Calculated properties

formula & space group & system & method & remark & result & measured \\
\hline
TiTaNbMo$_2$Tc$_2$ & R3m, no. 160 & - & r2SCAN & - & bulk modulus B$_0$ 241 GPa & - \\
Rb$_3$BAs$_2$ & Immm, no. 71 & - & HSE06 & - & calculated smallest direct band-gap energy E$_g$,dir 2.36 eV & - \\
ordered MgSe$_{0.5}$S$_{0.5}$ & P$\bar{6}$m2, no. 187 & - & r²SCAN+rVV10 & - & G 43 GPa; E 108 GPa & - \\
tungsten rhenium aluminum silicide (W$_8$ReAl$_2$Si$_6$) & I4mm, no. 107 & - & r2SCAN & - & theoretical density 12.85 g/cm³; energy relative to the most stable decomposition products 36 meV per atom; energy of cohesion 6.48 eV atom⁻¹; N(E$_F$) 0.24 per eV per atom & - \\
ordered Cd$_{0.5}$Zn$_{0.5}$F$_2$ & I4$_1$/a, no. 88 & - & r2SCAN & - & theoretical density 5.69 g/cm³; energy relative to the most stable decomposition products 22 meV per atom; energy of cohesion 3.53 eV atom⁻¹ & - \\
Bi6Al5IrTe6O36 & P321 & - & HSE06 & - & calculated band-gap energy 3.00 eV & - \\
intermetallic Hf$_3$Au$_4$Sn$_4$ & Cm, no. 8 & (010) facet & r2SCAN & - & specific surface energy 1.38 J/m^2 & - \\
Cs$_2$C$_2$O$_4$ (caesium oxalate) & Pbam, no. 55 & - & r2SCAN & - & atomic volume 18.7 A^3/atom & Cs2C2O4 (P21/c): volume = 19.46 Å³/atom (diffraction) \\
LiDyOF2 & Cmcm & (010) surface & r2SCAN & 4f levels left out & E$_{vac}$ − E$_{VBM}$ 4.90 eV & - \\
Mg10Ni3O16 & C2/m & - & r²SCAN+U & - & calculated smallest direct band-gap energy E$_g$,dir 1.90 eV & - \\
BaZn(PO4)F & P21/c & - & HSE06 & - & calculated band-gap energy 6.14 eV & - \\
Li18(AsO5)(AsO4)5 & P1 & - & r²SCAN+rVV10 & - & theoretical density 3.22 g/cm³; energy relative to the most stable decomposition products 43 meV per atom; energy of cohesion 4.46 eV atom⁻¹ & - \\
Sc3AlO6 & Ia-3 & - & r2SCAN & - & G 94 GPa; E 242 GPa & - \\
ZnGe$_8$N$_{10}$ & R$\bar{3}$, no. 148 & - & r2SCAN & - & atomic volume 14.0 A^3/atom & - \\
NdHfGeTaO$_8$ & C2, no. 5 & - & HSE06 & 4f levels left out & calculated smallest direct band-gap energy E$_g$,dir 5.69 eV & - \\
Sr2BiVO6 & Cmc21 & - & r2SCAN & - & G 26 GPa; E 68 GPa & - \\
strontium plutonium oxide (SrPu$_2$O$_4$) & Pnma, no. 62 & - & r2SCAN & - & largest atomic magnetic moment 4.35 μ_B; saturation magnetic polarisation J$_s$ 0.00 T; E(lowest non-FM order) − E(FM) -2 meV per magnetic atom & - \\
thorium copper phosphide (ThCu$_2$P$_2$) & P$\bar{3}$m1, no. 164 & - & r2SCAN & - & bulk modulus B$_0$ 117 GPa & - \\
SnGe8As & R-3m & - & r²SCAN+rVV10 & - & net magnetic moment μ 0.00 μB per atom & - \\
ordered Ge$_{0.875}$Si$_{0.125}$ & P$\bar{4}$3m, no. 215 & - & r2SCAN & - & net magnetic moment μ 0.00 μB per atom & - \\
praseodymium nickel chloride (Pr$_3$NiCl$_3$) & I4$_1$32, no. 214 & neutral Cl monovacancy & r²SCAN+rVV10 & 4f moments left out & change in total cell magnetization due to one vacancy 0.84 μ_B & - \\
intermetallic Ta$_3$Re$_2$ & I4/mmm, no. 139 & (112) facet & PBEsol & - & vacuum work function 4.15 eV & - \\
indium hafnium sulfide (InHf$_4$S$_8$) & F$\bar{4}$3m, no. 216 & (100) facet & r2SCAN & - & specific surface energy 0.43 J/m^2 & - \\
intermetallic Ni$_2$CuAl & P4/mmm, no. 123 & - & r2SCAN & - & theoretical density 7.69 g/cm³; energy relative to the most stable decomposition products 17 meV per atom; energy of cohesion 4.57 eV atom⁻¹; N(E$_F$) 0.28 per eV per atom & - \\